Calculated properties

compound & symmetry & case & theory & remark & conduction band minimum below the vacuum level [eV] & expt. \\
\hline
rhombohedral SnBiSbTe$_4$ & R3m & two-dimensional (2D) nanosheet, 2L & HSE03 & doubtful & 4.40 & - \\
cubic YPtSb (yttrium platinum antimonide) & F$\bar{4}$3m & (110) slab, 9.2 Å thick film & DFT-HSE06 & - & 3.50 & - \\
tetragonal SrCaPBr(110) & P4/mmm & 9.2 Å thick film & DFT-PBE & - & 2.48 & - \\
hexagonal LiCuS(11$\bar{2}$0) & P6$_3$/mmc & 5.8 Å thick film & r2SCAN+D3(BJ) & - & 3.18 & - \\
rutile germanium dioxide(101) & - & 7.2 Å thick film & DFT (LDA) & - & 6.58 & - \\
rhombohedral In$_2$CTe(11$\bar{2}$0) & R3m & 7.9 Å thick film & DFT (LDA) & - & 4.45 & - \\
rhombohedral Al$_2$PAs(11$\bar{2}$0) & R3m & 5.9 Å thick film & DFT (LDA) & - & 5.20 & - \\
rutile titanium dioxide(001) & P4$_2$/mnm & 7.4 Å thick film & DFT (LDA) & - & 4.60 & TiO2 (rutile, P42/mnm): electron affinity 3.9 eV (approximate) \\
quartz (silica) & P3$_1$21 & (0001) slab, 5.5 Å thick film & PBEsol+D3(BJ) & - & 5.00 & SiO2 (amorphous): electron affinity 0.9 eV (300 K, approximate) \\
orthorhombic Al$_3$PN$_2$(110) & Cmc2$_1$ & 10.1 Å thick film & DFT-PBE & - & 3.43 & - \\
orthorhombic CsBaI$_3$(010) & Pnma & 5.2 Å thick film & DFT-PBEsol & - & 2.28 & - \\
monoclinic GeSiO$_4$(001) & P2$_1$/c & 4.7 Å thick film & RPBE & - & 5.60 & - \\
M-yttrium niobate(010) & - & 10.9 Å thick film & DFT-PBEsol & - & 3.71 & - \\
Al4N3P & P3m1 & (11-20) surface, 6.5 Å film & DFT (LDA) & - & 3.53 & - \\
rhombohedral Sn$_2$SSe(11$\bar{2}$0) & R$\bar{3}$m & 8.3 Å thick film & DFT-PBEsol & - & 3.84 & - \\
monoclinic In$_3$GaSe$_3$S & Cm & two-dimensional (2D) nanosheet, 1L & PBE+D4 & doubtful & 4.22 & - \\
hexagonal zinc sulfide(11$\bar{2}$0) & - & 7.7 Å thick film & PW91+U & - & 3.57 & ZnS (zincblende, F-43m): electron affinity 3.9 eV \\
tetragonal Bi$_2$O$_2$Se (bismuth oxyselenide) & I4/mmm & (101) slab, 7.4 Å thick film & HSE06+D3(BJ) & - & 2.72 & - \\
AlNbO4 & Pbcn & (010) surface, 5.6 Å film & DFT-r2SCAN & - & 3.41 & - \\
monoclinic ScLuO$_3$(001) & C2/m & 11.7 Å thick film & DFT-PBE & - & 2.11 & - \\
monoclinic RbAgHfTe$_3$(010) & P2$_1$/m & 8.3 Å thick film & DFT-PBEsol & - & 3.51 & - \\
InSe & R3m & sheet, 3 layers & r2SCAN+D4 & - & 4.52 & InSe (layered, R3m): electron affinity 4.45 eV (few layers) \\
rhombohedral KO$_3$Br(11$\bar{2}$0) & R3m & 11.8 Å thick film & r2SCAN+D3(BJ)-ATM & - & 2.26 & - \\
(10-10) trigonal InGaAl₂O₆ surface & P-3m1 & film 5.5 angstroms in thickness & HSE06@PBE & - & 4.23 & - \\